{"compound": "hedenbergite (CaFeSi₂O₆)", "method": "B3LYP", "remark": "in its own antiferromagnetic order", "magnetization M [μB/atom]": 0.00}
{"compound": "GdAgGe", "space_group": "P6̄2m, no. 189", "method": "r2SCAN+rVV10", "remark": "in its own antiferromagnetic order", "magnetization M [μB/atom]": 0.00}
{"compound": "alpha-dicobalt silicide", "method": "MS2", "remark": "in its own antiferromagnetic order", "magnetization M [μB/atom]": 0.00}
{"compound": "dhcp lanthanum metal", "method": "AM05", "magnetization M [μB/atom]": 0.00}
{"compound": "LuCoC2", "space_group": "Amm2", "method": "DFT (r2SCAN)", "magnetization M [μB/atom]": 0.00}
{"compound": "orthorhombic copper metagermanate", "space_group": "Pmma, no. 51", "method": "revPBE+D3", "remark": "in its own antiferromagnetic order", "magnetization M [μB/atom]": 0.00}
{"compound": "scacchite (manganese dichloride)", "method": "revPBE", "remark": "in its own antiferromagnetic order", "magnetization M [μB/atom]": 0.00}
{"compound": "rock-salt samarium(II) telluride", "space_group": "Fm3̄m, no. 225", "system": "4f electrons not frozen in the core", "method": "LDA+U", "magnetization M [μB/atom]": 3.00}
{"compound": "trirutile cobalt(II) tantalate", "method": "PBE+D3", "remark": "D3 may have made this false; in its own antiferromagnetic order", "magnetization M [μB/atom]": 0.00}
{"compound": "post-perovskite calcium iridate", "method": "BLYP", "remark": "in its own antiferromagnetic order", "magnetization M [μB/atom]": 0.00, "experiment": "saturation moment per atom 0.008 μB (polycrystal, 5 K, SQUID magnetometry)"}
{"compound": "L21 Ni₂HfGa", "method": "r2SCAN+D3", "magnetization M [μB/atom]": 0.00}
{"compound": "C16 Zr2Ni", "space_group": "I4/mcm", "method": "BLYP", "magnetization M [μB/atom]": 0.00}